First-principles data

crystal	symmetry	measured	method	inverse volume compressibility [GPa]
YVSi	P4/nmm	-	r2SCAN	101
millerite (nickel monosulfide)	R3m, rhombohedral	bulk modulus = 111 GPa (single crystal, single-crystal X-ray diffraction to 34.7 GPa)	r2SCAN	73.7